[DFT (r2SCAN)] La2PTe in R-3m, iodine dopant on a tellurium site (ITe), 1 in every 7 substituted: density of electronic states g(E) within roughly 0.4 eV on either side of the Fermi level = 0.424 states/eV per atom
[MS0] HfSi2 in C2/c, Ga substituting for Hf, 1 in 10: density of electronic states g(E) within roughly 0.4 eV on either side of the Fermi level = 0.254 states/eV per atom
[WC] SrRuFeGe2 in I-4m2, gallium dopant on a germanium site (GaGe), x_Ga = 25%: density of electronic states g(E) within roughly 0.4 eV on either side of the Fermi level = 0.736 states/eV per atom, spin polarization near EF = -40.20 %, net spin magnetic moment per cell = 3.785 μB, maximum spin magnetic moment on a single atom = 1.934 μB
[hybrid DFT (HSE06)] Mo5Ru8Co in Cm, Pb substituting for Mo (next to 8 Mo and 4 Ru), 1 in 15: density of electronic states g(E) within roughly 0.4 eV on either side of the Fermi level = 0.708 states/eV per atom
[DFT (PBEsol)] ZrTi2VN4 in F222, neutral interstitial hydrogen atom (H(i)), supercell of 32 atoms: density of electronic states g(E) within roughly 0.4 eV on either side of the Fermi level = 0.489 states/eV per atom, net spin magnetic moment per cell = 0.003 μB, maximum spin magnetic moment on a single atom = 0.750 μB
[DFT (PBEsol)] Sc4AgZnGa2 in R-3m, neutral vacant scandium site (VSc) (8-fold site), supercell of 32 atoms: density of electronic states g(E) within roughly 0.4 eV on either side of the Fermi level = 0.735 states/eV per atom
[mBEEF] Si2CGe in Pmc2_1: density of electronic states g(E) within roughly 0.4 eV on either side of the Fermi level = 0.068 states/eV per atom
[DFT (PBEsol)] Ta2Ir2Au in P4/mbm, neutral antisite iridium on the tantalum sublattice (IrTa), supercell of 30 atoms: density of electronic states g(E) within roughly 0.4 eV on either side of the Fermi level = 0.570 states/eV per atom
[DFT (r2SCAN)] Nb2W2Ge3Si5 in Pmm2, antimony dopant on a germanium site (SbGe) (site 2 of 3), 1 in every 6 substituted: density of electronic states g(E) within roughly 0.4 eV on either side of the Fermi level = 0.258 states/eV per atom
[WC] YPtAuIn in F-43m: density of electronic states g(E) within roughly 0.4 eV on either side of the Fermi level = 0.465 states/eV per atom
[TASK] NbMo2CrC2 in P3m1, titanium dopant on a niobium site (TiNb), 1 in every 4 substituted (remark: doubtful: the average over energy may be far from the value at the Fermi level itself, and can even change the other way): density of electronic states g(E) within roughly 0.4 eV on either side of the Fermi level = 0.523 states/eV per atom
[DFT (PBEsol)] In6ReO12 in R-3, neutral interstitial hydrogen atom (H(i)), supercell of 38 atoms: density of electronic states g(E) within roughly 0.4 eV on either side of the Fermi level = 0.185 states/eV per atom, spin polarization near EF = 63.59 %, net spin magnetic moment per cell = 2.95 μB, maximum spin magnetic moment on a single atom = 0.905 μB
[DFT (LDA)] TiMo7 in P4/mmm, neutral vacant molybdenum site (VMo) (site 4 of 4), supercell of 32 atoms: density of electronic states g(E) within roughly 0.4 eV on either side of the Fermi level = 0.702 states/eV per atom
[hybrid DFT (HSE06)] Mn2Ga5 in P4/mbm: density of electronic states g(E) within roughly 0.4 eV on either side of the Fermi level = 0.348 states/eV per atom, spin polarization near EF = -12.91 %, maximum spin magnetic moment on a single atom = 3.743 μB; vs measured: ordered moment 1.777 μB (for Mn, neutron diffraction)
[DFT (r2SCAN)] Sr2Zn2InGa5 in C2: density of electronic states g(E) within roughly 0.4 eV on either side of the Fermi level = 0.305 states/eV per atom, formation energy referenced to the I4mm phases of SrZnIn3 and SrZnGa3 = 9.268 meV atom⁻¹
[WC] Ta2Nb3Fe in Cm: density of electronic states g(E) within roughly 0.4 eV on either side of the Fermi level = 0.933 states/eV per atom, spin polarization near EF = 0.92 %, maximum spin magnetic moment on a single atom = 0.686 μB